rhombohedral Ba3Sb2S4Te2 in R-3m by HISS+SOC → calculated minimum direct band gap 0.862 eV
CaAl2S4 in I422, on the lattice of SrAl2S4 by DD-RSH-CAM → calculated minimum direct band gap 5.371 eV; vs measured: unstrained CaAl2S4 (Fddd): band gap 4.63 eV (single crystal, 300 K, optical energy gap)
monoclinic Ca4Sr2TeSe5 in C2, [100]–[010] shear strain: +3.38% by r2SCAN+D3(BJ) → calculated minimum direct band gap 2.864 eV
rhombohedral RbCsBr2 in R-3m by PBEsol → calculated minimum direct band gap 4.262 eV
rhombohedral SnCdPb2S4 in R3m by r²SCAN → calculated minimum direct band gap 0.694 eV
CaCu2SiSe4 in I-42m, on the lattice of CaCu2SiS4 by optB88-vdW → calculated minimum direct band gap 1.578 eV
tetragonal Al5P2AsBi2 in I-4m2, fixed Al5P2AsSb2 cell by r²SCAN → calculated minimum direct band gap 0.641 eV
cubic Al3GaN4 in P-43m, +1.5% biaxial strain parallel to (111), zero out-of-plane strain by r²SCAN → calculated minimum direct band gap 3.768 eV; vs measured: Al0.75Ga0.25N (alloy, wurtzite, P63mc): band gap 5.25 eV (film, 300 K, deep-UV photoluminescence)